Simulation summary

HfTiAg10 [I4/mmm]; r²SCAN; volume 18 Å^3/atom
CrAlF6 [R-3]; SevenNet-0 (machine-learned potential); volume 12 Å^3/atom
Pd₄CoFe [P4/mmm]; EAM (force field); volume 14 Å^3/atom
Zr3Co2PtAl3 [P-62m]; MACE-MPA-0 (machine-learned potential); volume 17 Å^3/atom
AgMgCl₃ [R3̄]; r²SCAN; volume 22 Å^3/atom
Ni₂HoB₂C [I4/mmm]; GGA-PBEsol; volume 10 Å^3/atom
Sn₃ZrS₇Se [Pm]; LDA; volume 22 Å^3/atom
AlMg₂NaSe₂S₂ [Fmm2]; GGA-PBEsol; volume 24 Å^3/atom
AlV₂N [R3̄m]; PET-OMat-S (machine-learned potential); volume 12 Å^3/atom
CuAg [R3̄m]; vdW-DF-cx; volume 14 Å^3/atom
Ir₃Hf₂Mg [P4/mmm]; GGA-PBEsol; volume 16 Å^3/atom
Cd₂Mg₂STe₃ [Cm]; PET-OMAD-S+D3(BJ) (machine-learned potential); volume 30 Å^3/atom
Ru₂Ni₂W [C2/m]; GGA-PBEsol; volume 13 Å^3/atom
HfSb₂ [P4/nmm]; HSE12s+SOC; volume 24 Å^3/atom; vs experimental value: HfSb2 (Pnnm): volume 24.00 Å³/atom (diffraction)
Ag₄SiGeSe₂Te₄ [Cm]; r²SCAN; volume 29 Å^3/atom
In₄CuPd [P4/mmm]; PET-OMat-S (machine-learned potential); volume 22 Å^3/atom
Os₃As₂ [P3̄m1]; r²SCAN; volume 16 Å^3/atom
Sn₄PtIrSr₂ [Amm2]; BLYP; volume 27 Å^3/atom
Sn₄NiIr₇ [C2/m]; GGA-PBEsol; volume 16 Å^3/atom
Au₈Nb₃Ta [Immm]; PET-OMat-S (machine-learned potential); volume 17 Å^3/atom
Pt₃PdNb₄Ge₄ [Pm]; GGA-PBEsol; volume 16 Å^3/atom
MgCdHg2S4 [P-4m2]; PET-MAD-S 1.6 (machine-learned potential); volume 25 Å^3/atom
LaBaNSe [Pca2₁]; r²SCAN; volume 30 Å^3/atom
SnAu₂Ba₂ [Immm]; GGA-PBEsol; volume 29 Å^3/atom
RuCo₃Zr₄Si₄ [P1̄]; r²SCAN; volume 15 Å^3/atom
CdHg4Se3S2 [P1]; Stillinger-Weber (force field); volume 27 Å^3/atom
Sc₅Y₃C₂N₂S₄ [Cm]; GGA-PBEsol; volume 16 Å^3/atom
ZnCd₂MgO₄ [Cmmm]; MACE-MPA-0 (machine-learned potential); volume 12 Å^3/atom
MgC2 [P42/mnm]; HSE; volume 13 Å^3/atom
AlB₅N₆ [P6̄2m]; rVV10; volume 10 Å^3/atom
PdRh₅ [P4/mmm]; MACE-MPA-0 (machine-learned potential); volume 14 Å^3/atom
NbTaTi₃ [C2/m]; SevenNet-l3i5 (machine-learned potential); volume 18 Å^3/atom